Lu2Ni3B6 (Cmmm): theory against experiment

Volume: calculated: PBE 10.16 Å³/atom; r2SCAN 10.05 Å³/atom | lab: 10.29 Å³/atom (diffraction)